First-principles data

| Formula | Space group | Functional | Remark | Average volume per atom [Å³ per atom] | experiment |
|---|---|---|---|---|---|
| Ag8 Au2 In1 | C2/m, No. 12 | r²SCAN | - | 17.7 | - |
| Ag2 Mg3 Rh1 | P3̄m1, No. 164 | GGA-PBEsol | - | 16.5 | - |
| Mg2 Ni1 O4 Zn1 | Cmmm, No. 65 | r²SCANh | not the ground state | 9.3 | - |
| CsZn2BO3Cl2 | R32 | PBEsol+D3 | - | 22.0 | - |
| Ta3Ge2 | P4/mbm | r²SCAN+SOC | - | 16.5 | - |
| Hf3TiS2Se6 | C2/m | r²SCAN+D3(BJ) | - | 23.8 | - |
| Se5 Y6 Zn1 | C2/m, No. 12 | GGA-PBEsol | - | 23.3 | - |
| Ca1 Ir1 Sr2 | Pnma, No. 62 | PET-OMat-S (machine-learned potential) | - | 33.8 | - |
| Zr2Zn3 | P4/mbm | r²SCAN | - | 17.8 | - |
| Au2 Ba1 Sn2 | P4/nmm, No. 129 | GGA-PBEsol | - | 25.6 | volume = 25.76 Å³/atom (273 K, diffraction) |
| chalcopyrite AgInSe2 | I-42d | DFT-LDA | - | 26.8 | volume = 27.00 Å³/atom (diffraction) |
| Ag1 Mg1 Zr1 | P4/nmm, No. 129 | r²SCAN | - | 20.4 | - |
| MgRhIn2 | Cmcm | GGA-PBEsol | - | 19.7 | - |
| Cs2SnBr4I2 | I4/mmm | PET-OMAD-S (machine-learned potential) | - | 37.8 | - |
| Sn3Bi6SbAs2 | C2/m | GGA-PBEsol | - | 29.2 | - |
| Ca2 Cd1 P1 Sb1 | Cmc2₁, No. 36 | SCAN+rVV10 | - | 26.5 | - |
| Al1 Ni7 | I4/mmm, No. 139 | GGA-PBEsol | - | 10.6 | - |
| Li1 Na7 O8 | C2/m, No. 12 | SevenNet-l3i5 (machine-learned potential) | - | 12.3 | - |
| WPtAu | P4/nmm | EAM (force field) | doubtful: it relaxed to a cell whose proportions differ from the given one's by over 8% | 16.5 | - |
| Al1 In1 Mg1 O6 Sn1 | R3, No. 146 | OFR2 | - | 10.9 | - |
| Pb4 S3 Se1 | P2₁/m, No. 11 | HSE | - | 27.3 | - |
| Sr4As2ClBr | P2/m | GGA-PBEsol | - | 31.2 | - |
| Se3 Si1 Y4 | I4/mmm, No. 139 | GGA-PBEsol | - | 23.3 | - |
| Al2 As5 Ga1 In2 | Imm2, No. 44 | PET-OMAD-S (machine-learned potential) | - | 24.9 | - |
| RaPtBr5Cl | Cm | HSE | - | 33.2 | - |
| Pb2 Pd1 | I4/mcm, No. 140 | r²SCAN | - | 23.6 | volume = 22.95 Å³/atom (diffraction) |
| Ga3 Ir2 La2 | C2/m, No. 12 | optB88-vdW | - | 21.2 | - |
| At3 Sb1 | R3̄, No. 148 | rVV10 | - | 44.2 | - |
| Ni1 Ti3 | Cmcm, No. 63 | GGA-PBEsol | - | 14.8 | - |
| Rh4Pt5 | I4/mmm | PET-OMAD-S (machine-learned potential) | - | 14.3 | - |
| PbCdZn2Se4 | I-4 | HSE | - | 28.1 | - |
| Cd1 Mg1 P4 Zn4 | C2/m, No. 12 | GGA-PBEsol | - | 17.4 | - |